Simulation summary

Q: What does PBEsol give for AlGa2P2Sb (P3m1)?
A: The volume is 23 Å³/atom.

Task: estimate the HSE06 result for FeInCaF6 (P3m1).
Answer: magnetic moment 0.6 μB/atom

Task: estimate the LDA result for chalcopyrite magnesium silicon nitride (biaxially strained by +1% in the (001) plane).
Answer: volume 10 Å³/atom

Task: estimate the SevenNet-0 (machine-learned potential) result for RuV2Ti (F-43m).
Answer: formation energy -0.3 eV/atom

Q: What does rVV10 give for In2Te5 (diindium pentatelluride) (C2/m) (ε_[010] = +2.25%, uniaxial)?
A: The volume is 36 Å³/atom.
When unstrained In2Te5 (C2/c) is measured, the volume is 35.19 Å³/atom (diffraction).

Q: What does HSE12 give for HgPt4Cd3 (I4/mmm) (in the unit cell of Cd3Pt4Zn)?
A: The density of states within about 0.2 eV of the Fermi level is 0.162 states/eV per atom.

Task: estimate the HSE06 result for Be4Na4AsP3 (Imm2) (remark: without LO-TO splitting).
Answer: highest zone-center phonon 677 cm-1

Task: estimate the r2SCAN+SOC result for C15 Co2Nb (Fd-3m) (ε_[111] = +1%, uniaxial).
Answer: volume 12 Å³/atom
Experiment gives unstrained Co2Nb (Fd-3m) a volume of 12.95 Å³/atom (diffraction).

Q: What does PBEsol give for Pb3Ge5 (Amm2)?
A: The elastic Debye temperature is 169.5 K.

Task: estimate the mTASK result for SnNaAs (P63mc).
Answer: calculated band gap 1.4 eV
Experimentally, it has a band gap of 0.65 eV (powder, diffuse reflectance).

Task: estimate the PBEsol result for Pb2Hg4Se3S3 (P1) (remark: without LO-TO splitting).
Answer: highest zone-center phonon 270 cm-1

Task: estimate the HSE06 result for CaInSiH (P3m1) (on the lattice of CaInGeH).
Answer: calculated band gap 0.8 eV

Task: estimate the r²SCAN result for CrB3 (R-3m).
Answer: bulk modulus 269 GPa

Q: What does SevenNet-l3i5 (machine-learned potential) give for HfGeO4 (hafnium germanate) (I41/amd)?
A: The shear modulus (Hill average) is 87.78 GPa, the Young's modulus (Hill average) is 230.2 GPa, the elastic constant C11 is 360.3 GPa, the elastic constant C12 is 77.91 GPa, the elastic constant C13 is 134.7 GPa and the elastic constant C33 is 433.7 GPa.

Task: estimate the LDA result for VB4 (C2/m).
Answer: volume 8 Å³/atom

Task: estimate the r2SCAN+rVV10 result for Sn3Ge2S10 (P-3m1) (biaxially strained by -1.6% in the (0001) plane).
Answer: lowest optical phonon at the zone centre (negative if imaginary) 15.27 cm⁻¹

Task: estimate the HSE06 result for PbSnTe2 (R3m) (remark: without LO-TO splitting).
Answer: highest zone-center phonon 139 cm-1
Experiment gives Pb0.5Sn0.5Te (alloy, cubic rocksalt, Fm-3m) a highest zone-centre phonon of 29.04 cm⁻¹ (5 K, inelastic neutron scattering).

Q: What does MN15-L give for AgKH3 (I4/mmm)?
A: The hole mass (harmonic mean over directions) is 0.306 m_e.

Task: estimate the PBEsol result for LiNa3Cs2As2 (Pm).
Answer: volume 31 Å³/atom

Task: estimate the PBEsol result for Zr3HfO8 (C222).
Answer: elastic Debye temperature 369.8 K

Q: What does PBEsol give for LaSc3Se4O4 (C2)?
A: The formation energy is -2.4 eV/atom.

Task: estimate the HSE06 result for Cd4Zn2SeTe5 (P3m1) (biaxially strained by -1.5% in the (0001) plane).
Answer: volume 31 Å³/atom

Q: What does r²SCAN give for Pb2Cd2S3Se (Pmm2)?
A: The hole mass (harmonic mean over directions) is 0.773 m_e.

Q: What does PET-MAD-S 1.6 (machine-learned potential) give for PbTiO3 (lead titanate) (Pnma) (in the unit cell of CaTiO3)?
A: The highest zone-centre vibration of the computed cell is 896.1 cm⁻¹.

Task: estimate the r2SCAN-L result for Cu2GeTe3 (copper germanium telluride) (Imm2) (uniaxially strained by -2.25% along [001], zero transverse strain).
Answer: calculated band gap 0.0 eV

Q: What does AM05 give for Ga4Sc2Ca4O13 (I-42m) (remark: doubtful: it includes the strain energy of another functional's geometry)?
A: The energy of mixing from Ca4Sc6O13 and Ca4Ga6O13 in the I-43m structure is 5.175 meV/atom.

Q: What does PBEsol give for In2GaP2As (Cm)?
A: The longitudinal speed of sound in a polycrystal is 4.800 km/s, the transverse speed of sound in a polycrystal is 2.663 km/s and the elastic Debye temperature is 304.7 K.

Q: What does r2SCAN+D4 give for CaO2 (calcium peroxide) (C2/c) (uniaxially strained by +3% along [010], zero transverse strain)?
A: The calculated band gap is 3.7 eV.

Q: What does r²SCAN give for Be4Si3CN8 (C2)?
A: The formation energy is -1.0 eV/atom.

Task: estimate the r²SCAN result for Ca4LiB3N6 (Im-3m) (in the unit cell of LiSr4B3N6).
Answer: mean electronic relative permittivity 3.915, long-wavelength refractive index (mean over directions) 1.979 and birefringence (extraordinary less ordinary index) 0.000

Task: estimate the HSEsol result for Pt2Ti (Immm) (remark: without LO-TO splitting).
Answer: highest zone-center phonon 229 cm-1

Task: estimate the HSE06 result for Ge4SnSSe4 (R3m).
Answer: calculated smallest direct gap 0.654 eV